Formula & Symmetry & System & Functional & Result & lab value \\
\hline
CaO (calcium oxide) & - & - & r²SCAN+rVV10 & bulk modulus 120 GPa & bulk modulus = 112.5 GPa (adiabatic) \\
MgZr$_5$N$_6$ (magnesium zirconium nitride) & C2/m & (10-1) face & r²SCAN & work function 2.0 eV & - \\
Ba$_2$Sc$_2$O$_5$ (barium scandium oxide) & Ima2 & - & r²SCAN & net magnetic moment 0.0 μB/atom & - \\
BaMnC & P4/nmm & (001) surface & r²SCAN+rVV10 & surface energy 0.5 J/m2 & - \\
CaSnO$_3$ (calcium tin oxide) & Pnma & (001) face & r²SCAN & surface energy 1.4 J/m2 & - \\
Rb$_2$AlH$_4$F & P4/mmm & - & AFQMC on the volume (with the RPA's size correction and r²SCAN's curve) & bulk modulus by AFQMC 22.6 GPa; volume by AFQMC 17.30 Å³ per atom & - \\
pyrochlore La$_2$Hf$_2$O$_7$ & - & - & HSE06 & theoretical band gap 6.0 eV & La2Hf2O7 (pyrochlore, Fd-3m): optical gap = 5.55 eV (film, indirect, annealed at 950 C, transmittance Tauc plot) \\
Cu-Au compound Cu$_2$Au$_5$ & I4/mmm & - & r²SCAN & bulk modulus 154 GPa & - \\
ScAl2F9 & P-3m1 & - & r²SCAN & bulk modulus 121 GPa & - \\
Sn$_5$Se$_6$ (tin selenide) & C2/m & (40-1) face & r²SCAN+rVV10 & work function 4.7 eV & - \\
CsPO$_3$ & P2$_1$/c & - & G0W0@r²SCAN & theoretical excess of the least direct gap over the band gap by G0W0, before the exciton 0.00 eV & - \\
ScTe2 & Immm & - & r²SCAN+rVV10 & net magnetic moment 0.0 μB/atom & - \\
MnP-type WP & Pnma & - & r²SCAN & density 12.28 g/cm³; energy above competing phases 32 meV/atom; cohesive energy 6.07 eV/atom; states at Fermi level 0.37 per eV per atom & density = 12.4 g/cm³ \\
CHCl$_3$ & Pnma & - & r²SCAN+rVV10 & net magnetic moment 0.0 μB/atom & - \\
SnB$_4$O$_7$ & Pmn2$_1$ & - & r²SCAN & formation energy -2.4 eV/atom & - \\
Ta-Sn compound Ta$_3$Sn & Pm-3n & (110) face & r²SCAN & surface energy 2.2 J/m2 & - \\
CeRh2B2C & I4/mmm & - & r²SCAN & volume 13 Å³/atom & volume = 12.52 Å³/atom (diffraction) \\
CuAu-type CuInS$_2$ & - & - & r²SCAN & volume 21 Å³/atom & CuInS2 (I-42d): volume = 21.04 Å³/atom (diffraction) \\
Sc$_2$TeS$_2$ & Immm & - & G0W0@HSE06 with spin-orbit coupling & inversion energy by G0W0 (negative if inverted) 2.64 eV; margin of the class by G0W0 2.64 eV & - \\
Sr(SH)I & P2$_1$/m & - & r²SCAN+rVV10 & formation energy -1.4 eV/atom & - \\
TaGe (tantalum germanide) & Pnma & (210) face & r²SCAN & work function 4.4 eV & - \\
Na3Ca3AlAs4 & P63mc & - & diffusion Monte Carlo on cohesion (with LDA's fixed nodes, against r²SCAN+rVV10) & correction by diffusion Monte Carlo to the cohesive energy -0.22 eV per atom & - \\
MnAl2 & I4/mmm & - & r²SCAN & density 4.27 g/cm³; cohesive energy 3.69 eV/atom & - \\
MnAl2Si & P63/mmc & (10-12) surface & r²SCAN & surface energy 1.5 J/m2 & - \\